Simulation summary

formula, space group, system, method, remark, result, expt.
SrAsH, P21/m, ε_biax = -1.6% in the (010) plane, HSE06 hybrid DFT, -, lattice parameter a 4.305 Å; cell length b 4.838 Å; c-axis lattice parameter 6.370 Å; ρ_calc 4.130 g/cm3; mean NN distance 1.938 Å; distance from strontium to the closest atom in its first coordination shell 2.725 Å, -
Na2RbBN2, I4/mmm, -, PET-OMAD-S (machine-learned potential), -, C44 11.11 GPa; Poisson's ratio from the Hill-averaged bulk and shear moduli 0.317; longitudinal sound speed in the polycrystalline material 4.695 km/s; polycrystalline shear wave velocity 2.432 km/s; Θ_D (elastic) 323.6 K, -
beta′-MoO3, -, -, r2SCAN meta-GGA, -, lattice parameter a 7.191 Å; cell length b 7.621 Å; c-axis lattice parameter 10.53 Å; ρ_calc 4.455 g/cm3; mean NN distance 1.764 Å; interaxial angle β in the conventional cell 131.9 deg, "a = 7.425 Å (neutron powder diffraction, on the paper's own axes); MoO3 (orthorhombic, Pnma): density = 4.71 g/cm³"
ZrCdSeO6, P312, -, GGA-PBEsol, -, cell volume per atom 12.4 Å³/atom, -
Pd2Ge, P4/nmm, -, r2SCAN meta-GGA, -, cell volume per atom 15.5 Å³/atom, -
AlAg2Pd2, I4/mmm, +3% [100]/[001] shear strain, GGA-PBEsol, -, "near-Fermi-level density of states (DOS, window half-width ≈ 0.2 eV) 0.273 states/eV per atom; E_strain 2.909 meV/atom; shear stress σ_s 2.111 GPa", -
ZnCsI3, Cmc21, -, DFT-LDA, doubtful: it relaxed to a cell whose proportions differ from the given one's by over 8%, cell volume per atom 39.4 Å³/atom, -
In3NPAs, Cm, -, GGA-PBEsol, -, cell volume per atom 22.4 Å³/atom, -
BiPbK2Sb, Ima2, -, PET-MAD-S 1.6 (machine-learned potential), -, polycrystalline shear wave velocity 1.121 km/s; Θ_D (elastic) 105.9 K, -
Sb2Se2Te, R3m, -1.2% uniaxial strain along [1-100], r2SCAN+D3(BJ), -, lattice parameter a 4.079 Å; c-axis lattice parameter 29.66 Å; ρ_calc 6.118 g/cm3; mean NN distance 2.891 Å; distance from tellurium to the closest atom in its first coordination shell 2.950 Å; maximum first-shell bond length around tellurium 2.954 Å, "unstrained Sb2Se2Te (R3m): a = 4.112, c = 29.495 Å (diffraction)"
B2NP, R3m, -, MS0, -, cell volume per atom 8.7 Å³/atom, -
Al4GaP4As, R3m, -, GGA-PBEsol, -, heat of formation -0.51 eV/atom, -
Ba4Si2Se7S, Pm, -, r2SCAN meta-GGA, -, electron effective mass m* 0.63 mₑ, -
NbPdPt, I4mm, -, PET-OMat-S (machine-learned potential), -, lowest ω_opt(Γ) (< 0 if imaginary) 122.3 cm^-1, -
GaNiPdBa, R3m, -, r2SCAN meta-GGA, -, cell volume per atom 22.4 Å³/atom, -
InAl3P3As, Pmm2, at 4.5 GPa, HSE06 hybrid DFT, -, theoretical energy gap 2.04 eV, -
Zr2N2Te, P63/mmc, ε_biax = -2% in the (0001) plane, r2SCAN+rVV10, -, cell volume per atom 16.2 Å³/atom, -
stannite-type HgCu2GeTe4, -, -, GGA-PBEsol, -, lowest ω_opt(Γ) (< 0 if imaginary) 35.88 cm^-1; mean κ_lat (T = 300 K) 3.251 W/m-K; lattice thermal conductivity perpendicular to the c axis at 300 K 3.541 W/m-K; c-axis κ_lat at 300 K 2.671 W/m-K; mean κ_lat of the monoisotopic crystal at T = 300 K 3.287 W/m-K, -
KInO2, P-3m1, -, DFT-LDA, doubtful, hole effective mass (harmonic mean over directions) 1.387 mₑ, -
SeOF2, P1, -, optB86b-vdW, -, cell volume per atom 16.5 Å³/atom, SeOF2 (Pca21): volume = 16.44 Å³/atom (diffraction)
InFe2Ge, Fm-3m, -, GGA-PBEsol, not the ground state, "near-Fermi-level density of states (DOS, window half-width ≈ 0.2 eV) 1.409 states/eV per atom; mean Fermi velocity ⟨v_F⟩ 2.443 10⁵ m/s; spin polarization near the Fermi level -53.91 %; maximum site-projected spin moment 1.621 μB", -
Hf4Cr, I4/m, -, HSE06 hybrid DFT, without LO-TO splitting, highest Γ-point phonon frequency 244 cm^-1, -
B3PAsSb, P3m1, -0.75% biaxial strain in the (0001) plane, MS-B86bl, -, cell volume per atom 14.4 Å³/atom, -
InZnGe, P4/nmm, -, HSE06 hybrid DFT, -, lowest ω_opt(Γ) (< 0 if imaginary) 23.08 cm^-1, -